First-principles data

ordered Sc₀.₅Al₀.₅N (#123) / HSE / calculated widest gap near the Fermi level: 1.810 eV / calculated gap between filled and empty levels: 1.810 eV
InGaAlN₃ (#8), neutral V_Al (site 1 of 2), 24-atom cell / r²SCAN / calculated widest gap near the Fermi level: 0.215 eV / calculated gap between filled and empty levels: 0.215 eV
In3Ga3PAs5 (Pmm2), neutral As vacancy (site 1 of 3), 24-atom cell / HSE / calculated widest gap near the Fermi level: 0.315 eV / calculated gap between filled and empty levels: 0.000 eV
orthorhombic FeS₂ / HSE / calculated widest gap near the Fermi level: 2.436 eV / calculated gap between filled and empty levels: 2.436 eV
rhombohedral BaTiO3 (R3m), under -1.6% of biaxial strain in the (0001) plane / vdW-DF-cx / calculated widest gap near the Fermi level: 2.483 eV / calculated gap between filled and empty levels: 2.483 eV [observed: unstrained BaTiO3 (P4mm): band gap 3.2 eV]
CdCl₂ (#166), neutral V_Cd, 48-atom cell / PBE+D3(BJ) / calculated widest gap near the Fermi level: 3.364 eV / calculated gap between filled and empty levels: 0.000 eV [observed: undoped CdCl2 (R-3m): band gap 6.4 eV (single crystal, near-normal-incidence reflectance)]
HfSSe (#10), neutral S_Se, 24-atom cell / PBE0@PBE / calculated widest gap near the Fermi level: 1.943 eV / calculated gap between filled and empty levels: 1.943 eV
ordered AlSb₀.₇₅P₀.₂₅ (#111), under -1% of biaxial strain in the (001) plane / HSE06@PBE / calculated widest gap near the Fermi level: 1.492 eV / calculated gap between filled and empty levels: 1.492 eV
LiAgTa₂O₆ (#146), neutral V_Ta (site 2 of 2), 40-atom cell / GGA-PBE / calculated widest gap near the Fermi level: 1.982 eV / calculated gap between filled and empty levels: 0.000 eV
CuPt-ordered GaP₀.₅As₀.₅, neutral P_Ga (next to 1 As and 3 P), 28-atom cell / r²SCAN / calculated widest gap near the Fermi level: 0.611 eV / calculated gap between filled and empty levels: 0.611 eV [observed: undoped GaP0.5As0.5 (alloy, F-43m): band gap 2.0 eV (300 K)]
ordered CdSe₀.₇₅S₀.₂₅ (#215) / LDA / calculated widest gap near the Fermi level: 0.375 eV / calculated gap between filled and empty levels: 0.375 eV
Cs2Na2TeS (P4mm) / PBE0@PBE / calculated widest gap near the Fermi level: 3.518 eV / calculated gap between filled and empty levels: 3.518 eV